Formula & Symmetry & Method & r2SCAN-calculated ε_inf & measured \\
\hline
indium(III) phosphide (InP) & - & r2SCAN & 9.62 & electronic permittivity = 9.61 \\
Li2CdO2 & P-3m1 & r2SCAN & 3.79 & - \\
Ba2ZnTeO6 & Fm-3m & r2SCAN & 4.28 & - \\